DFT results

PET-MAD-S 1.6 (machine-learned potential) run on Zn2HgCd3Te6 (P3m1, trigonal) finished: volume per atom = 33.0 Å³/atom
r2SCAN run on WC-type MoN, -3% biaxial strain in the (10-10) plane finished: volume per atom = 9.7 Å³/atom [experiment: unstrained MoN (P63mc): volume = 10.01 Å³/atom (diffraction)]
LDA run on Cr5Te8 (C2/m, monoclinic), -1% biaxial strain in the (001) plane finished: volume per atom = 21.9 Å³/atom
LDA run on LaSi6 (Cmcm, orthorhombic) finished: volume per atom = 18.0 Å³/atom